Simulation summary

BaNb2O6 [P4/mmm]
functional: HSE06
theoretical lowest direct band-gap energy E$_{dir}$: 3.263 eV
experiment: BaNb2O6 (C2221): band gap 3.84 eV (powder, diffuse reflectance)